DFT results

Rb3KAu2Sb2 (Pm), Cs substituting for Rb (site 1 of 3), 1 in 12 by HSE06 → computed largest gap near E<sub>F</sub> 1.548 eV, computed energy of the lowest unoccupied state relative to the highest occupied state 1.548 eV
LaPdHg (P31m), neutral Hg-on-Pd antisite (next to 6 Hg and 3 La), 27-atom cell by mBEEF → electronic DOS in a window of about ±0.4 eV centered on the Fermi energy 0.668 states/eV per atom
ordered In<sub>0.6</sub>Al<sub>0.4</sub>As<sub>0.8</sub>Sb<sub>0.2</sub> (Imm2, No. 44), (0 1 0) surface, 8.5 Å film by HSE06 → conduction band minimum below the vacuum level 3.81 eV
Mg6CuGa2 (P-62m), neutral Mg vacancy (13-fold site), 27-atom cell by vdW-DF2 → electronic DOS in a window of about ±0.4 eV centered on the Fermi energy 0.369 states/eV per atom
CuAl2-type Ta2Ni (I4/mcm), Na substituting for Ta, 1 in 16 by PBEsol → substitutional energy 3.44 eV
MnNi<sub>6</sub>Zn (P4/mmm, No. 123), copper-on-zinc substitution, 1 in 4 by PBEsol → electronic DOS in a window of about ±0.4 eV centered on the Fermi energy 1.226 states/eV per atom, spin polarization P close to the Fermi level -6.87 %, net μ<sub>spin</sub> per cell 22.22 μB, largest atomic spin magnetic moment 2.969 μB
triclinic CuWO<sub>4</sub> by HSEsol (remark: not the ground state) → computed energy of the lowest unoccupied state relative to the highest occupied state 2.758 eV, largest atomic spin magnetic moment 0.773 μB [measured: ordered moment 0.67 μB (triclinic cuproscheelite, for Cu)]
TiCuB (Cmcm, No. 63), (0 0 1) surface, 4.5 Å film by LDA → WF 4.45 eV
InGaBP3 (Cm), (010) surface, 5.5 Å film by HSE06 → average nearest-neighbor distance 2.120 Å, distance between the top and bottom atomic planes of the slab 4.275 Å, shortest interatomic distance 1.910 Å
Fe<sub>8</sub>CoNi (P3m1, No. 156) by EAM (force field) → incompressibility 115 GPa
Au<sub>4</sub>AgIn (P2/m, No. 10) by PET-MAD-S 1.6 (machine-learned potential) → mean atomic volume 18.3 Å3/atom
ZrV<sub>3</sub>Mo<sub>2</sub>Ge<sub>4</sub> (Amm2, No. 38) by PET-OMat-S (machine-learned potential) → polycrystalline shear wave velocity 3.050 km s⁻¹, θ<sub>D</sub> from elastic constants 406.6 K